Calculated properties

Formula; Space group; System; Method; Atomic volume [Å³/atom]; expt.
Ga1 N4 Y3; P3m1; -; PET-OMat-S (machine-learned potential); 17; -
As2 Ga3 Sb1; P3m1; ε_biax = +2% in the (0001) plane; PET-MAD-S 1.6 (machine-learned potential); 26; -
Pt3Cd3In2; Pmm2; -1% uniaxial strain along [010]; DFT (PBE); 19; -
Cl4 Pd1 Tl2; P4/mmm; -; DFT (PBE); 32; volume = 31.39 Å³/atom (diffraction)
Ga1 In3 N4; P3m1; -; GFN1-xTB (tight binding); 16; -
polar orthorhombic HfO2; Pca21; ε_biax = +2.4% in the (010) plane; DFT (PBEsol); 11; unstrained HfO2 (P21/c): volume = 11.53 Å³/atom (diffraction)
Sc3Al2N5; C2/m; -; DFT (PBEsol); 10; -
Mo1 O6 Te1; P4/mbm; under 5 GPa pressure; DFT (PBEsol); 12; -
Co6TiSiGe5; P6mm; +1.5% uniaxial strain along [0001]; DFT (PBEsol); 12; -
Fe2 Ir1 Pd1; P4/mmm; ε_biax = +1.6% in the (001) plane; PET-OMat-S (machine-learned potential); 14; -
Al2NP; P-4m2; -; DFT (PBEsol); 15; -
Au2 Cs1 Sc3 Te6; C2/m; +1.5% uniaxial strain parallel to [010]; DFT-LDA; 29; -
KNaFeF5; C2/m; -; PBE+U; 15; -
Ba1 Bi1 Na1 O6 Zr1; F-43m; -; PET-MAD-S 1.6+D3(BJ) (machine-learned potential); 14; -
Ge1 Pd1 Pt7 Si7; Pm; -; r2SCAN meta-GGA; 15; -
Ga1 P1; R-3m; -; r2SCAN meta-GGA; 21; Ga1 P1 (F-43m): volume = 20.24 Å³/atom (diffraction)
Al3 As1 Bi3 In1; Cm; -; PET-OMat-S (machine-learned potential); 32; -
Mo; -; -; DFT (PBE); 16; volume = 15.58 Å³/atom (diffraction)
tetragonal SrHfO3; I4/mcm; -; SevenNet-l3i5 (machine-learned potential); 14; -
As1 Cl1 La1 Rb1; R3m; -; DFT (PBEsol); 33; -
chalcopyrite CuInSe2; I-42d; +0.8% uniaxial strain parallel to [110]; DFT (PBEsol); 24; unstrained CuInSe2 (I-42d): volume = 24.24 Å³/atom (diffraction)
ScLuAl2O6; I-42m; -; DFT (PBE); 10; -
Si8 Ta1 Ti3; Cm; +2.4% uniaxial strain parallel to [010]; DFT (PBEsol); 14; -
Ag2 Se1 Te1; R-3m; -; PBE+D3; 22; -